DFT results

| compound | symmetry | system | experiment | functional | theoretical band gap [eV] |
|---|---|---|---|---|---|
| ordered Si0.5Ge0.5 | P-4m2, tetragonal | - | Si0.5Ge0.5 (alloy, amorphous): optical gap 1.43 eV (film, hydrogenated a-Si,Ge:H, about 50 at.% Ge, magnetron sputtered, Tauc plot) | DFT (PBEsol) | 0.28 |
| BeGeSb2 | I-42d, tetragonal | - | - | HSE06 hybrid DFT | 0.55 |
| Hg4TeSe3 | P-43m | - | - | r2SCAN meta-GGA | 0.00 |
| Ta2Pd | Fmmm | - | - | DFT (PBEsol) | 0.00 |
| FrAgCu2Se2 | C2/m, monoclinic | +2% biaxial strain in the (010) plane | - | HSE06 hybrid DFT | 2.58 |
| Ge2As2Te5 | P-3m1 | -0.75% uniaxial strain along [11-20] | - | HSE06 hybrid DFT | 0.50 |
| Sr2PdGa3 | P-6m2, hexagonal | - | - | MS2 | 0.00 |
| VClBr3 | Pmn2_1, orthorhombic | at 4 GPa | - | HSE06+D3(BJ) | 1.75 |
| Sr2Ca4Te5Se | C2/m, monoclinic | - | - | evGW0@r2SCAN | 3.12 |
| Ga2Al2N3As | P3m1, trigonal | at 20 GPa | - | WC | 0.00 |
| SrAgSCl | P4/nmm, tetragonal | +2.4% uniaxial strain along [001] | - | HSE06 hybrid DFT | 2.11 |
| Na2B2ZrO6 | R-3m, rhombohedral | - | - | DFT (PBEsol) | 3.40 |
| Mg2Cd3S5 | R3m | -0.75% biaxial strain in the (0001) plane | - | HSE06 hybrid DFT | 2.69 |
| Cd2Zn3S3Se2 | R3m | - | - | DFT-LDA | 0.59 |
| B2NP | P-4m2, tetragonal | +2% uniaxial strain along [001], other dimensions held | - | HSE06 hybrid DFT | 1.53 |
| In3Ga4As7 | R3m, rhombohedral | - | - | HISS | 0.84 |
| ordered Ga0.25In0.75As | Pmn2_1, orthorhombic | - | Ga0.25In0.75As (alloy, F-43m): band gap 0.57 eV (12 K, band-to-band photoluminescence peak) | HSE06 hybrid DFT | 0.58 |
| Y4SbS3 | I4/mmm, tetragonal | - | - | HSE12s | 0.00 |
| NaTlAg2Te2 | P-3m1, trigonal | - | - | HSE06 hybrid DFT | 1.06 |
| ordered Ba0.5Sr0.5ICl | R3m, rhombohedral | - | - | r2SCAN meta-GGA | 4.82 |
| ScPdGaAl4 | P4/mmm, tetragonal | - | - | HSEsol+SOC | 0.00 |
| GaAl2N3 | I4/mmm, tetragonal | at 10 GPa | GaAl2N3 (alloy, P63mc): band gap 4.87 eV (film, optical transmittance and reflectance) | HSE06 hybrid DFT | 4.35 |
| NbMoB2 | Pmc2_1, orthorhombic | - | - | r2SCAN+SOC | 0.00 |
| Zr2ZnAl | Cmmm | - | - | HSE06 hybrid DFT | 0.00 |
| Li3NbO4 (lithium orthoniobate) | I4/mmm, tetragonal | - | - | HSE06 hybrid DFT | 2.69 |
| HfTiZnIn | P4mm, tetragonal | +1.2% biaxial strain in the (001) plane | - | HSE06 hybrid DFT | 0.00 |
| Li3ClBr2 | Imm2, orthorhombic | - | - | PBEsol+D3 | 4.93 |
| ordered CsLiTe0.75Se0.25 | I4mm, tetragonal | - | - | HSE06 hybrid DFT | 3.06 |
| Al2AuCu9 | P-3m1, trigonal | - | - | WC | 0.00 |
| ZnTlAlSeS2Te | P1, triclinic | - | - | HSE06 hybrid DFT | 1.66 |
| Li2BiSbSe4 | P2/m, monoclinic | on the lattice of Li2BiSbS4 | - | HSE06 hybrid DFT | 1.09 |
| Nb2Co | I4/mcm, tetragonal | -1.5% biaxial strain in the (110) plane | - | r2SCAN meta-GGA | 0.00 |